Calculated properties

At the DFT (PBEsol) level, wurtzite CdS [P63mc] (at 4.5 GPa) shows a bulk modulus B of 81 GPa. Experiment gives CdS (wurtzite, P63mc) at ambient pressure a bulk modulus of 62.7 GPa.
According to DFT (PBEsol), In2PAs [P-4m2] has a bulk modulus B of 61 GPa.
According to DFT (PBEsol), In₂AlSb₂As [I4̄m2] has a bulk modulus B of 50 GPa.
At the r2SCAN meta-GGA level, hcp Sc [P6₃/mmc] shows a bulk modulus B of 55 GPa. Measurements on it find a bulk modulus of 56.6 GPa (α, close-packed hexagonal, 300 K).
According to PET-OMAD-S (machine-learned potential), antiperovskite Sr₃NBi has a bulk modulus B of 49 GPa.
According to DFT (PBEsol), B₂AsSb [P4̄m2] (+3% biaxial strain in the (100) plane) has a bulk modulus B of 95 GPa.
At the DFT (PBEsol) level, NiAgCu₂ [I4/mmm] shows a bulk modulus B of 166 GPa.
At the PET-OMAD-S (machine-learned potential) level, hexagonal close-packed Na shows a bulk modulus B of 8 GPa. Experiment gives Na (Im-3m) a bulk modulus of 6.8 GPa (300 K).
According to PET-OMAD-S (machine-learned potential), NbC [P6̄m2] has a bulk modulus B of 261 GPa. As measured, NbC (Fm-3m) has a bulk modulus of 300 GPa (ultrasonic).
At the PET-OMAD-S (machine-learned potential) level, 3R-CuAlO₂ shows a bulk modulus B of 180 GPa. As measured, it has a bulk modulus of 200 GPa (high-pressure X-ray diffraction).
At the DFT (PBEsol) level, InAlN₂ [I4̄2d] shows a bulk modulus B of 167 GPa.
At the DFT (PBEsol) level, PdRh₃ [Pm3̄m] shows a bulk modulus B of 271 GPa.
According to DFT (PBE), SnPbTe₂ [P4/mmm] has a bulk modulus B of 41 GPa.
At the DFT (PBEsol) level, rock-salt YSe [Fm3̄m] shows a bulk modulus B of 88 GPa. In the lab, YSe (Fm-3m) shows a bulk modulus of 82 GPa.
At the r2SCAN meta-GGA level, Nb₂C [P3̄m1] shows a bulk modulus B of 233 GPa.
At the DFT (PBEsol) level, Ta₂Mo₃ [R3̄m] shows a bulk modulus B of 253 GPa.
According to DFT (PBEsol), KH [Fm3̄m] has a bulk modulus B of 15 GPa. In experiments on KH (Fm-3m), the bulk modulus is 15.6 GPa (powder, high-pressure X-ray diffraction).
According to DFT (PBEsol), InI [P63/mmc] has a bulk modulus B of 17 GPa.
At the DFT (PBE) level, rock-salt PbSe [Fm3̄m] (at 2 GPa) shows a bulk modulus B of 56 GPa. Experimentally, PbSe (cubic, Fm-3m) at ambient pressure has a bulk modulus of 47.7 GPa (from single-crystal elastic constants).
According to DFT (PBEsol), Ta₇W [Im3̄m] has a bulk modulus B of 220 GPa.
According to PET-OMAD-S (machine-learned potential), CaPbTe₂ [P4/mmm] has a bulk modulus B of 41 GPa.
At the DFT (PBEsol) level, GaAlN2 [P3m1] shows a bulk modulus B of 196 GPa.
At the PET-OMAD-S (machine-learned potential) level, scheelite-type PbWO₄ [I4₁/a] shows a bulk modulus B of 70 GPa. Experimentally, it has a bulk modulus of 64 GPa (scheelite, 298 K, isothermal, K' fixed at 4, high-pressure X-ray diffraction).
According to DFT (PBEsol), CsCl [R-3m] has a bulk modulus B of 19 GPa. Experimentally, CsCl (CsCl type, Pm-3m) has a bulk modulus of 18.09 GPa (single crystal, 298 K, adiabatic, ultrasonic pulse).